First-principles data

crystal, space group, system, functional, remark, result, lab value
ordered Sn0.25Si0.75, "R-3m, rhombohedral", -, DFT (r2SCAN), -, average volume per atom 23.5 Å3/atom, -
Mg2AsPS6, R3, -, MACE-MPA-0+D3(BJ) (machine-learned potential), -, c44 6.98 GPa; Poisson's ratio (Hill) 0.256, -
Na3NbS2Se2, "Fmm2, orthorhombic", -, DFT (PBEsol), -, bulk modulus B 23 GPa, -
wurtzite BP, "P63mc, hexagonal", +0.8% uniaxial strain along [11-20], hybrid DFT (HSE06), -, theoretical smallest valence-to-conduction band gap at the same k-point 3.549 eV, "BP (F-43m): smallest direct gap 4.25 eV (film, photo- and electroreflectance)"
YRh3Sn2, "P6mm, hexagonal", -, PET-OMat-S (machine-learned potential), -, ΔEf -0.65 eV atom⁻¹, -
ordered In0.4Ga0.2Al0.4As, "I-4m2, tetragonal", -, DFT (PBEsol), -, ΔEf -0.30 eV atom⁻¹, -
TiPdSi, "Pnma, orthorhombic", -, DFT (PBEsol), without LO-TO splitting, top zone-centre optical mode 411 cm^-1, -
anatase-type ZrO2, -, at 4 GPa, DFT (PBEsol), without LO-TO splitting, top zone-centre optical mode 635 cm^-1, "ZrO2 (monoclinic, P21/c) at ambient pressure: highest zone-centre phonon 753 cm⁻¹ (powder, Raman spectroscopy)"
Ca5VO6, "C2/m, monoclinic", -2% uniaxial strain along [010], MACE-MPA-0 (machine-learned potential), not the ground state, lowest zone-center optical phonon frequency (negative if imaginary) 176.2 cm^-1, -
ordered AlP0.25As0.75, "P-4m2, tetragonal", "+3% biaxial strain in the (001) plane, other dimensions held", DFT (PBEsol), -, energy relative to the unstrained structure 19.74 meV per atom; average of the two in-plane principal stresses (tension taken as positive) 4.505 GPa, -
TiNbRu4Al2, Pmm2, -, DFT (r2SCAN), -, ΔEf -0.45 eV atom⁻¹, -
Ba2AgCuP2, "P-6m2, hexagonal", -, r2SCAN+rVV10, -, average volume per atom 24.5 Å3/atom, -
Au3Pd2In, "P-6m2, hexagonal", on the lattice of Au3Ag2In, DFT-LDA, -, electronic density of states near the Fermi level (within about 0.2 eV) 0.450 states/eV per atom, -
Sn3ZrSe8, "P-3m1, trigonal", -, DFT (r2SCAN), doubtful: it includes the strain energy of another functional's geometry, ΔEf -0.71 eV atom⁻¹, -
Li2TlAsI6, "R-3, rhombohedral", -, hybrid DFT (HSE06), -, theoretical VBM–CBM gap 2.63 eV, -
IrPdMg2, "Fm-3m, cubic", -, vdW-DF2, -, electronic density of states near the Fermi level (within about 0.2 eV) 0.372 states/eV per atom; average Fermi velocity 7.200 10⁵ m/s; free-carrier plasma energy averaged over all directions 5.972 eV; ⟨ρλ⟩ (orientational average) 11.24 10⁻¹⁶ Ω m², -